## MgLiF3 (Pm-3m)
WC results
V/N: 11.8 Å^3/atom

## cubic ordered Sn0.25Si0.75C (P-43m, cubic), under uniaxial strain of -0.8% in the [111] direction
LDA results
calculated minimum direct band gap: 1.789 eV

## cubic LuIn3 (Pm-3m, cubic)
rSCAN results
⟨v_F⟩: 8.365 10⁵ m/s

## tetragonal ordered Ge0.75Si0.25 (P-4m2, tetragonal)
Tersoff (force field) results
V/N: 21.9 Å^3/atom

## trigonal Cu2InScO4 (P-3m1, trigonal), (11-20) biaxial strain, ε = +1.5%
PBE results
calculated minimum direct band gap: 0.857 eV

## trigonal Ag2AuSn (P3m1, trigonal), (0001) biaxial strain, ε = +0.5%
vdW-DF-cx results
⟨v_F⟩: 11.35 10⁵ m/s
strain energy per atom: 0.524 meV/atom
avg. in-plane stress (+ = tension): 0.607 GPa

## ScCu3In2O6 (C2/m)
PBEsol results
lattice parameter a: 17.06 Å
unit-cell parameter b: 3.275 Å
unit-cell edge length c: 6.031 Å
crystal density: 5.815 g/cc
average nearest-neighbor distance: 1.905 Å
∠(a, c) of the conventional cell: 108.0 degrees

## monoclinic YSc6InN8 (Pm, monoclinic)
LDA results
lattice parameter a: 6.371 Å
unit-cell parameter b: 3.194 Å
unit-cell edge length c: 9.036 Å
crystal density: 5.288 g/cc
average nearest-neighbor distance: 2.203 Å
∠(a, c) of the conventional cell: 90.21 degrees

## cubic ordered Sc0.25Al0.75N (Pm-3m, cubic)
r²SCAN0 results
calculated energy gap: 4.52 eV

## monoclinic Hg2ZnTe3 (C2, monoclinic), (100) biaxial strain, ε = +1%
PBE results
V/N: 32.3 Å^3/atom

## monoclinic MgH4ZnO4 (P2/m, monoclinic), (100) biaxial strain, ε = -1.2%
PBE+D4 results
strain energy per atom: 1.447 meV/atom
avg. in-plane stress (+ = tension): -2.463 GPa

## monoclinic SrYbMg4Sb4 (P2/m, monoclinic)
PBEsol results
CBM effective mass: 0.26 m_e

## trigonal Si2C (P3m1, trigonal), under 2 GPa pressure
r2SCAN results
density of states within about 0.4 eV of the Fermi energy: 0.140 states/eV per atom

## rhombohedral Zn3InAlO6 (R3m, rhombohedral), under uniaxial strain of +1% in the [0001] direction
r2SCAN results
strain energy per atom: 0.681 meV/atom
σ (uniaxial, tension positive): 2.008 GPa

## orthorhombic Ba2PbTiO6 (Pmm2, orthorhombic), under uniaxial strain of -1.2% in the [100] direction
r2SCAN results
V/N: 14.4 Å^3/atom

## monoclinic ordered Hg0.375Zn0.625S (Pm, monoclinic)
PET-OMAD-S (machine-learned potential) results
remark: without LO-TO splitting
highest phonon wavenumber at q = 0 (without LO–TO splitting): 330 cm^-1

## ZrMnAuIn (P4mm), +3% biaxial strain in the (110) plane
PBE results
density of states within about 0.2 eV of the Fermi energy: 0.803 states/eV per atom
⟨v_F⟩: 3.327 10⁵ m/s
spin polarisation near the Fermi level: -48.45 %
largest on-site spin moment: 3.313 Bohr magnetons
avg. in-plane stress (+ = tension): 4.191 GPa

## cubic Nb2Cd3P4 (P-43m, cubic)
r2SCAN results
density of states within about 0.2 eV of the Fermi energy: 0.630 states/eV per atom

## orthorhombic PbSnSTe (Pmm2, orthorhombic), +3% biaxial strain in (001), no Poisson relaxation
r2SCAN results
strain energy per atom: 16.17 meV/atom
avg. in-plane stress (+ = tension): 2.595 GPa

## hexagonal VNbC2 (P-6, hexagonal)
r2SCAN results
V/N: 10.9 Å^3/atom

## ordered GeSe0.5Te0.5, two-dimensional crystal
r2SCAN results
harmonic average of the effective mass of holes over crystal directions: 0.143 m_e

## Cd2Ru2O7 (Fd-3m)
SevenNet-l3i5 (machine-learned potential) results
lowest optical phonon frequency at Γ (imaginary shown as negative): 55.39 cm^-1

## Ti4CN3 (Pmmm), +4.5% biaxial strain in the (001) plane
LDA results
calculated energy gap: 0.00 eV

## CsCl-type ZrRu
LDA results
density of states within about 0.2 eV of the Fermi energy: 0.315 states/eV per atom
⟨v_F⟩: 6.538 10⁵ m/s

## CaOsS3 (I4/mcm)
PBEsol results
density of states within about 0.2 eV of the Fermi energy: 0.483 states/eV per atom

## hexagonal BiVS4 (P-6m2, hexagonal)
LDA results
remark: doubtful: it includes the strain energy of another functional's geometry
ΔE_f: -0.35 eV per atom

## Ag (Fm-3m)
PBEsol results
V/N: 16.7 Å^3/atom
experiment: volume 16.87 Å³/atom (diffraction)

## tetragonal La2YTi3O9 (P4/mmm, tetragonal)
r2SCAN results
ΔE_f: -3.41 eV per atom

## ZrTi2O6 (C222), at 1.5 GPa
r2SCAN results
V/N: 21.0 Å^3/atom

## ScBiSe2Te, two-dimensional crystal
HSEsol results
remark: doubtful
electron affinity χ: 4.04 eV

## monoclinic Ti3Mo3Si5 (Cm, monoclinic)
PET-OMat-S (machine-learned potential) results
remark: doubtful: it relaxed to a cell whose proportions differ from the given one's by over 8%
lowest optical phonon frequency at Γ (imaginary shown as negative): -65.57 cm^-1

## rhombohedral SrTiNi2As2 (R3m, rhombohedral)
PBEsol results
V/N: 18.0 Å^3/atom